First-principles data

## monoclinic IrPtSi2 (space group P2_1/m, monoclinic)
LDA (VWN) results
density of states N(E) averaged over approximately EF ± 0.2 eV: 0.137 states/eV per atom

## omega-phase Ti, (10-10) face, 10.6 Å thin film
DFT (PBEsol) results
work function: 3.6 eV
experiment: Ti (P63/mmc): work function = 4.17 eV (photoelectric)

## rhombohedral CaPbZrHfO6 (space group R3m, rhombohedral)
DFT (PBEsol) results
remark: doubtful
electron effective mass: 0.44 m₀

## orthorhombic TiGeSi (space group F222, orthorhombic)
PET-OMat-S (machine-learned potential) results
volume per atom: 15 Å³/atom

## monoclinic ordered Al0.5Ga1.5BP3 (space group Pm, monoclinic), carbon substitutional on phosphorus (CP) (site 6 of 6), 8.33% C doping
PBE+D3 results
theoretical maximum bandgap in the neighbourhood of the Fermi energy: 0.593 eV
theoretical E_gap (HOMO-LUMO): 0.000 eV

## trigonal Sn6C5Ge (space group P3m1, trigonal), gallium substitutional on tin (GaSn) (site 2 of 6), on 1 of 18 sublattice sites
r2SCAN meta-GGA results
density of states N(E) averaged over approximately EF ± 0.4 eV: 0.069 states/eV per atom

## orthorhombic YSc2N3 (space group Immm, orthorhombic)
SevenNet-0 (machine-learned potential) results
minimum optical phonon frequency ω_min at the Γ point (imaginary modes negative): 178.3 cm⁻¹

## tetragonal BaSnF4
PBE+D3(BJ) results
volume per atom: 18 Å³/atom

## CsKF2 (space group P4/mmm), neutral K vacancy, 32-atom cell, from the pure elements
DFT (PBEsol) results
formation energy: 4.8 eV

## monoclinic ordered Cd0.2Zn0.8Te (space group Cm, monoclinic)
SevenNet-l3i5 (machine-learned potential) results
volume per atom: 31 Å³/atom

## monoclinic ordered Si1.5Ge1.5N4 (space group Pm, monoclinic), neutral missing silicon atom (VSi) (site 3 of 3), periodic cell with 28 atoms
DFT (PBE) results
mean outward displacement of first-shell atoms from the defect site: 0.136 Å
largest displacement of a host atom: 0.222 Å

## rhombohedral ordered AlP0.5As0.5 (space group R3m, rhombohedral), (11-20) face, 6.0 Å thin film
PBE+D3(BJ) results
valence band maximum below the vacuum level: 5.4 eV

## CaPd2Ge2 (space group I4/mmm)
DFT-LDA results
density of states N(E) averaged over approximately EF ± 0.4 eV: 0.509 states/eV per atom

## orthorhombic Al3PAs2 (space group C222, orthorhombic), neutral missing arsenic atom (VAs) (site 2 of 3), periodic cell with 24 atoms
revPBE+D3 results
remark: doubtful
total spin magnetic moment of the cell: 0.259 Bohr magnetons
maximum atom-resolved spin moment: 0.058 Bohr magnetons

## tetragonal ordered HfGe0.5Si0.5Te (space group P-4m2, tetragonal), tin substitutional on hafnium (SnHf), on 1 of 8 sublattice sites
DFT (PBEsol) results
energy of substitution: 3.5 eV

## ecandrewsite (ZnTiO3), (0001) face, 9.2 Å thin film
DFT (PBEsol) results
average nearest-neighbor distance: 1.890 Å
film thickness (nucleus to nucleus): 7.216 Å
minimum nearest-neighbour distance: 1.855 Å

## Nb2AsP (space group Imm2)
SCAN results
density of states N(E) averaged over approximately EF ± 0.4 eV: 0.236 states/eV per atom

## L12 MgAg3 (space group Pm-3m), (111) surface, 7.1 Å film
DFT (PBEsol) results
theoretical electronic band gap: 0.0 eV

## orthorhombic BO2N (space group Pmm2, orthorhombic), nanosheet, 3 ML
PBE+D3(BJ) results
average nearest-neighbor distance: 1.442 Å
vertical height h between the lowest and highest atoms: 13.70 Å
mean interlayer distance: 5.537 Å

## rhombohedral WSSe (space group R3m, rhombohedral), nanosheet, thickness 1 layer
HSE06 hybrid DFT results
remark: doubtful
electron affinity (EA): 3.8 eV

## tetragonal Y5Sc3In4N12 (space group I-4m2, tetragonal)
r2SCAN meta-GGA results
electron effective mass: 0.30 m₀

## tetragonal TiTaNbC3 (space group I4mm, tetragonal)
DFT-LDA results
remark: doubtful: it includes the strain energy of another functional's geometry
formation energy from the elements: -0.8 eV atom⁻¹

## Ga4PNAs2 (space group Pm)
PET-MAD-S 1.6 (machine-learned potential) results
volume per atom: 19 Å³/atom

## anatase HfO2 (space group I4_1/amd, tetragonal), (001) face, 5.3 Å thin film
HSE06 hybrid DFT results
theoretical minimum direct band gap: 5.246 eV
experiment: bulk HfO2 (phase not stated): smallest direct gap = 5.9 eV

## tetragonal ordered In0.75Ga0.25Bi (space group I-42m, tetragonal), (001) face, 14.7 Å thin film
DFT (PBEsol) results
average nearest-neighbor distance: 2.982 Å
film thickness (nucleus to nucleus): 13.33 Å
minimum nearest-neighbour distance: 2.892 Å

## cubic ThAs (space group Pm-3m, cubic)
r2SCAN meta-GGA results
volume per atom: 24 Å³/atom
experiment: ThAs (Fm-3m): volume = 26.62 Å³/atom (diffraction)

## orthorhombic MgZn2Te3 (space group Imm2, orthorhombic), (100) face, 8.7 Å thin film
DFT (PBEsol) results
theoretical minimum direct band gap: 2.074 eV

## orthorhombic Co3NiSi8 (space group Cmmm, orthorhombic)
r2SCAN meta-GGA results
density of states N(E) averaged over approximately EF ± 0.4 eV: 0.238 states/eV per atom

## monoclinic CuGaSeTe (space group Cc, monoclinic), (010) face, 8.3 Å thin film
MACE-MPA-0 (machine-learned potential) results
surface energy: 0.3 J/m^2

## rhombohedral ordered Ge0.875Si0.125 (space group R3m, rhombohedral), neutral missing germanium atom (VGe) (site 4 of 7), germanium-rich, 32 atoms/cell
DFT (PBEsol) results
remark: doubtful
formation energy: 2.1 eV

## NaAgO (space group F-43m), (110) surface, 3.9 Å film
DFT (PBE) results
electron affinity (EA): 3.9 eV

## tetragonal CsHF2, (100) face, 9.2 Å thin film
HSE06@PBE results
theoretical electronic band gap: 8.3 eV